Task: estimate the DFT (r2SCAN) result for Cs₂NaTlF₆ in #225.
Answer: calculated VBM–CBM gap 4.4 eV

Task: estimate the an optimally tuned hybrid with spin-orbit coupling result for TlBH₄ in #129.
Answer: calculated VBM–CBM gap 4.0 eV

Task: estimate the hybrid DFT (HSE06) result for BaAl₂S₄ in #97.
Answer: calculated VBM–CBM gap 4.9 eV
When BaAl2S4 (cubic, Pa-3) is measured, the band gap is 4.1 eV.

Task: estimate the DFT (r2SCAN) result for Rb2Mg2HF5 in P4/mmm.
Answer: calculated VBM–CBM gap 6.7 eV

Q: What does r²SCAN+U give for Ni₃MnO₆ in #146?
A: The calculated VBM–CBM gap is 1.1 eV.

Task: estimate the DFT (r2SCAN) result for LiPdCu₆ in #123.
Answer: calculated VBM–CBM gap 0.0 eV

Task: estimate the DFT (r2SCAN) result for AcGaO₃ in #221.
Answer: calculated VBM–CBM gap 3.9 eV

Q: What does hybrid DFT (HSE06) give for LiTiNiGa in #216?
A: The calculated VBM–CBM gap is 1.1 eV.

Q: What does DD-RSH-CAM with spin-orbit coupling give for Sr₃PbS₄ in #139?
A: The calculated VBM–CBM gap is 1.9 eV.

Task: estimate the hybrid DFT (HSE06) result for LiAuS in #70.
Answer: calculated VBM–CBM gap 2.1 eV

Task: estimate the DD-r²SCANH with spin-orbit coupling result for PbBeSiO4 in Cm.
Answer: calculated VBM–CBM gap 6.1 eV

Q: What does r²SCAN+rVV10 give for Ca₂H₃Br in #166?
A: The calculated VBM–CBM gap is 0.7 eV.

Task: estimate the DD-RSH-CAM with spin-orbit coupling result for AlAs.
Answer: calculated VBM–CBM gap 2.1 eV
Experimentally, it has a band gap of 2.13 eV (zincblende, 300 K, indirect).

Task: estimate the G0W0 with spin-orbit coupling result for RbTl₃(TeO₃)₂ in #5.
Answer: calculated VBM–CBM gap 4.0 eV

Q: What does hybrid DFT (HSE06) give for Rb₂BiSbTe₄ in #10?
A: The calculated VBM–CBM gap is 1.3 eV.

Q: What does DFT (r2SCAN) give for Mg₄CuTl₅ in #83?
A: The calculated VBM–CBM gap is 0.0 eV.

Q: What does hybrid DFT (HSE06) give for Sb₂As₂Se₅I₂ in #5?
A: The calculated VBM–CBM gap is 1.2 eV.

Q: What does G0W0 with spin-orbit coupling give for Bi₂O₃ in #45?
A: The calculated VBM–CBM gap is 3.1 eV.
As measured, Bi2O3 (α) has a band gap of 2.85 eV (indirect).

Q: What does hybrid DFT (HSE06) give for TlScO2 in R-3m?
A: The calculated VBM–CBM gap is 1.4 eV.

Task: estimate the DD-r²SCANH with spin-orbit coupling result for Tl₄Sn₂SiO₃(PO₄)₂ in #4.
Answer: calculated VBM–CBM gap 4.0 eV

Q: What does DFT (r2SCAN) give for KAu2Zn3 in P6/mmm?
A: The calculated VBM–CBM gap is 0.0 eV.

Task: estimate the hybrid DFT (HSE06) result for Na5(CN2)2(N3) in P-1.
Answer: calculated VBM–CBM gap 4.3 eV

Q: What does rev-vdW-DF2 give for CsBiF₄ in #62?
A: The calculated VBM–CBM gap is 4.7 eV.

Task: estimate the hybrid DFT (HSE06) result for BiSbS₃ in #160.
Answer: calculated VBM–CBM gap 1.2 eV

Q: What does hybrid DFT (HSE06) give for NaAsF₆ in #8?
A: The calculated VBM–CBM gap is 8.2 eV.

Task: estimate the DFT (r2SCAN) result for NaSm(CO₃)₂ in #148 (remark: 4f levels left out).
Answer: calculated VBM–CBM gap 5.0 eV

Q: What does hybrid DFT (HSE06) give for Rb₇NbAs₄ in #31?
A: The calculated VBM–CBM gap is 1.6 eV.
Measurements on it find a band gap of 1.8 eV.

Task: estimate the hybrid DFT (HSE06) result for BaSrNCl in P21/m.
Answer: calculated VBM–CBM gap 2.3 eV

Q: What does hybrid DFT (HSE06) give for 2H-MoS2 in P63/mmc?
A: The calculated VBM–CBM gap is 1.4 eV.

Q: What does hybrid DFT (HSE06) give for KCuSe in #194?
A: The calculated VBM–CBM gap is 1.3 eV.

Q: What does hybrid DFT (HSE06) give for Be₆NbO₇(BO₃) in #3?
A: The calculated VBM–CBM gap is 3.5 eV.

Task: estimate the HSE06 with spin-orbit coupling result for YSbBr6 in R3.
Answer: calculated VBM–CBM gap 3.7 eV